SCAN predicts that beta-H2NiO2 (initial space group P-3m1) has a net spin moment of 0.40 μB/atom.
r²SCAN+rVV10 predicts that Sc3FeC4 in Immm, #71 has a net spin moment of 0.11 μB/atom.
r²SCAN+rVV10 gives CuFeC2O6 in R-3, #148 a net spin moment of 0.50 μB/atom.
rev-vdW-DF2 predicts that MoSn2S6 in C2/m, #12 has a net spin moment of 0.08 μB/atom.
GGA-PBE gives LiScMn2O4 in P4/mmm, #123 (same cell size and shape as LiScFe2O4) a net spin moment of 0.77 μB/atom.
LDA+U predicts that chromous oxide in P42/mmc, #131 has a net spin moment of 0.00 μB/atom.
PBE+U predicts that BaMn2Ga2O6 in I-42m, #121 has a net spin moment of 0.00 μB/atom.
DFT-LDA predicts that Fe6PtPd5 in P4/mmm has a net spin moment of 1.60 μB/atom.
r²SCAN predicts that MnPtCuNi5 in Pmmm, #47 has a net spin moment of 0.95 μB/atom.
GGA-PBEsol gives ZnNi2O4 in Imma, #74 a net spin moment of 0.12 μB/atom.
LDA (VWN) predicts that bcc Fe in Im-3m has a net spin moment of 2.17 μB/atom. When Fe (Im-3m) is measured, the saturation moment per atom is 2.22 μB (bulk).
HSE gives nickel hexathiohypodiphosphate in C2/m, #12 (biaxial ε_∥ = +0.5%, (001) plane) a net spin moment of 0.00 μB/atom.
r²SCAN predicts that antiperovskite Mn3PdN (remark: not the ground state) has a net spin moment of 2.28 μB/atom.
MS2 predicts that CuFeSe2 in P3m1 has a net spin moment of 0.99 μB/atom.
PBE+D3(BJ) predicts that Ruddlesden–Popper Sr3Co2O5Cl2 (uniaxial strain ∥ [110]: +1.5%) (remark: doubtful) has a net spin moment of 0.32 μB/atom.
WC gives L12 Fe3Pt a net spin moment of 2.15 μB/atom. When Fe3Pt (Pm-3m) is measured, the saturation moment per atom is 2.15 μB.
PW91 predicts that FeNi in R-3m, #166 has a net spin moment of 1.57 μB/atom. In the lab, Fe0.5Ni0.5 (alloy, Fm-3m) shows a saturation moment per atom of 1.69 μB (experimental value quoted from Swartzendruber et al.).
GGA-PBE gives FeCo6Pt in P4/mmm, #123 (biaxial ε_∥ = +1.5%, (110) plane) a net spin moment of 1.61 μB/atom.
GGA-PBE gives HfV in Cmmm (on the lattice of TaV) (remark: doubtful) a net spin moment of 0.24 μB/atom.
GGA-PBE predicts that CoPtCu in P3m1 (remark: not the ground state) has a net spin moment of 0.00 μB/atom.
DFT-LDA predicts that HfFe6Ga6 in Immm, #71 (+3% equibiaxial strain in (001), other strain components zero) has a net spin moment of 0.76 μB/atom.
GGA-PBEsol predicts that MnCuP in Pnma, #62 has a net spin moment of 0.38 μB/atom.
MS2 predicts that Co3Au3Sn2 in P-6m2, #187 has a net spin moment of 0.65 μB/atom.
GGA-PBE predicts that Sr3Ni8Sn4 in P63mc, #186 has a net spin moment of 0.00 μB/atom.
rVV10 gives MoReTe4 in P-6m2, #187 a net spin moment of 0.08 μB/atom.
revPBE predicts that bismuth nickel oxide in R3c, #161 has a net spin moment of 0.18 μB/atom.
LDA+U gives Y2Mn2O7 in Fd-3m a net spin moment of 0.55 μB/atom. Measurements on Y2Mn2O7 (Fd-3m) find a saturation moment per atom of 0.4818 μB (powder, 5 K, magnetization versus field).
WC predicts that cobalt ferrite in Fd-3m, #227 has a net spin moment of 0.71 μB/atom. Experiment gives it a saturation moment per atom of 0.529 μB (spinel, 0 K).
GGA-PBEsol gives a two-dimensional structure of VSnSe4 (remark: doubtful) a net spin moment of 0.14 μB/atom.
r²SCAN gives Sr2CaCr2O6 in I4/mmm, #139 a net spin moment of 0.55 μB/atom.
DFT-LDA predicts that FeSi in P63/mmc (started as wurtzite) has a net spin moment of 0.78 μB/atom. Measurements on FeSi (phase not stated) find a saturation moment per atom of 0.1 μB (5 K, disordered alloy, per Fe atom, magnetisation measurements).
rev-vdW-DF2 predicts that MnNiAs2S6 in C2, #5 (same cell size and shape as MnNiP2S6) has a net spin moment of 0.10 μB/atom.